Formula	Space group	System	Functional	Remark	Electron-phonon resistivity at 300 K [μΩ·cm]	measured
B2 GaRu	Pm-3m	-	r2SCAN meta-GGA	-	10.5	-
fluorite-type LuH₂	Fm3̄m, #225	-	DFT (PBEsol)	-	11.8	resistivity = 9.3 μΩ cm (cubic fluorite, 295 K, four-probe resistivity)
rutile-type RuO₂	-	(001) plane strained biaxially by -1.5%	DFT (PBEsol)	-	34.0	unstrained RuO2 (rutile, P42/mnm): resistivity = 35 μΩ cm (single crystal, 295 K)
fluorite-type NiSi₂	-	[001] axis strained uniaxially by -2.25%	DFT (PBEsol)	-	11.0	unstrained NiSi2 (Fm-3m): resistivity = 50 μΩ cm (295 K)
alpha-Pt₂Si	-	under 3 GPa pressure	DFT (PBEsol)	-	4.1	Pt2Si (I4/mmm): resistivity = 35.2 μΩ cm (film, 295 K, four-point probe)
AuCu3-type LuPt₃	-	-	DFT (PBEsol)	-	14.3	-
hcp Lu	-	-	r2SCAN meta-GGA	-	50.8	resistivity = 59 μΩ cm (298 K)
delta′-NbN	-	(0001) plane strained biaxially by +1.2%	DFT (PBEsol)	-	15.1	unstrained NbN (δ, cubic, B1 (rock-salt), Fm-3m): resistivity = 60 μΩ cm
rock salt HfN	-	under 4.5 GPa pressure	DFT (PBEsol)	doubtful	10.4	HfN (Fm-3m) at ambient pressure: resistivity = 33 μΩ cm (295 K, handbook value)
beta-AlLi	-	-	r2SCAN meta-GGA	-	39.3	resistivity = 10 μΩ cm (NaTl type, approximate value)
Rh₂AgRu	P3m1, #156	at the lattice parameters of RuAgCu₂	DFT (PBEsol)	-	13.3	-
Mo₂Zr	Fd3̄m, #227	at the lattice parameters of ZrZn₂	r2SCAN meta-GGA	-	10.4	-
InTi₂C MAX phase	-	(0001) plane strained biaxially by +2%	DFT (PBEsol)	-	12.5	unstrained InTi2C (P63/mmc): resistivity = 20 μΩ cm (300 K)
fluorite-type ScH₂	Fm3̄m, #225	-	DFT (PBEsol)	-	11.1	-
rock salt SnAs	-	-	r2SCAN meta-GGA	-	9.4	resistivity = 50 μΩ cm (298 K)
L12 Pd₃Ti	Pm3̄m, #221	at the lattice parameters of TiZn₃	DFT (PBEsol)	-	11.3	-
Au₂Na	P6/mmm, #191	-	r2SCAN meta-GGA	-	4.3	-
AlB2-type MgB₂	P6/mmm, #191	uniaxial ε_[112̄0] = -1.5%, ε⊥ = 0	r2SCAN meta-GGA	-	6.3	unstrained MgB2 (P6/mmm): resistivity = 14.4 μΩ cm (polycrystal, 300 K, fully dense, minor MgO, four-probe)
NiAs-type PtSb	P63/mmc	-	DFT (PBEsol)	-	17.0	-
ordered Ta₀.₅Nb₀.₅W	P4/mmm, #123	-	DFT (PBEsol)	-	4.7	-
Co₂RuMo	P4/mmm, #123	-	DFT (PBEsol)	-	12.4	-
Nb2GaC MAX phase	P63/mmc	-	DFT (PBEsol)	-	21.0	-
MoZrN₂	P6̄m2, #187	-	DFT (PBEsol)	-	79.7	-
hcp Zn	-	-	DFT (PBEsol)	-	5.6	resistivity = 5.75 μΩ cm (273 K, trace Fe)